DFT results

| formula | space group | case | method | remark | calculated E_gap [eV] | experiment |
|---|---|---|---|---|---|---|
| Rb3SbF6 | R3, rhombohedral | - | RS-DDH | - | 7.80 | - |
| CGe13Si2 | P3m1, trigonal | +2% equibiaxial strain in (0001) | r2SCAN | - | 0.00 | - |
| NaUN4 | R-3m | - | HSE06 | - | 0.00 | - |
| ordered NbS0.5Se0.5Te | P3m1, trigonal | +1% (0001) biaxial strain, out-of-plane dimension fixed | LDA | - | 0.00 | - |
| IrCo3 | Imm2, orthorhombic | - | AM05 | - | 0.00 | - |
| Ca2Co3P | R-3m, rhombohedral | - | HSE06 | - | 0.00 | - |
| SbGaO2Se | P4mm, tetragonal | +1.5% equibiaxial strain in (001) | rMGGAC | doubtful: the run may have ended in a false, metastable or unconverged electronic or spin state | 1.11 | - |
| Cu2CdSiS2Se2 | C2, monoclinic | shear strain of +1.5% between the [100] and [010] directions | PBE0 | - | 2.56 | - |
| MoPt2-type VNi2 | - | +3.6% (001) biaxial strain, out-of-plane dimension fixed | LDA | - | 0.00 | - |
| Ba4Ga | I4/m | - | r2SCAN+SOC | - | 0.00 | - |
| Ag2BiAsSe4 | Imma | - | HSE06 | doubtful | 0.30 | - |
| 4H-germanium carbide | - | uniaxial strain ∥ [0001]: -4.5% | PBEsol | - | 1.58 | - |
| ordered Sn0.125Ge0.75Si0.125 | Amm2, orthorhombic | - | HSE06 | - | 0.25 | - |
| Au2GeO3 | P21/m, monoclinic | - | HSEsol | - | 0.00 | - |
| iron(II) bromide (FeBr2) | C2/m, monoclinic | using the MnBr2 cell parameters | PBEsol+SOC | - | 0.00 | - |
| digallium pentatelluride (Ga2Te5) | I4/m, tetragonal | shear strain of +2.25% between the [001] and [100] directions | SCAN | - | 1.17 | Ga2Te5 (I4/m): smallest direct gap 1.36 eV (film, optical absorption corrected for scattering) |
| NbRu5CoAl5 | I-4m2, tetragonal | at p = 6 GPa | HSE12s | - | 0.00 | - |
| Na2SiMoN4 | I-4, tetragonal | +1.5% equibiaxial strain in (001) | HSE06 | - | 3.53 | - |
| C4Cl4S3 | P-1, triclinic | at p = 1.5 GPa | r2SCAN+D3(BJ) | - | 1.82 | - |
| RbAsF4 | C2, monoclinic | - | DSH | - | 9.26 | - |
| cubic barium titanate | Pm-3m, cubic | -1.6% equibiaxial strain in (001) | GW (G0W0@PBE) | - | 3.05 | unstrained BaTiO3 (Pm-3m): band gap 3.41 eV (thermal gap from high-temperature equilibrium conductivity (above 600 C), conductivity minimum vs PO2) |
| ordered SbGaS0.5Se2.5 | Cm, monoclinic | uniaxial strain ∥ [001]: -0.75% | r2SCAN+D3(BJ) | - | 0.27 | - |
| β-WB | Cmcm | -1.2% biaxial strain in the (001) plane | N12 | - | 0.00 | unstrained WB (β, orthorhombic Bf CrB-type, Cmcm): band gap 0 eV (metallic, no gap) |
| ordered AlP0.4As0.2Sb0.4 | R3m, rhombohedral | R3m ordering, 43% unlike pairs | HSE06 | - | 1.19 | - |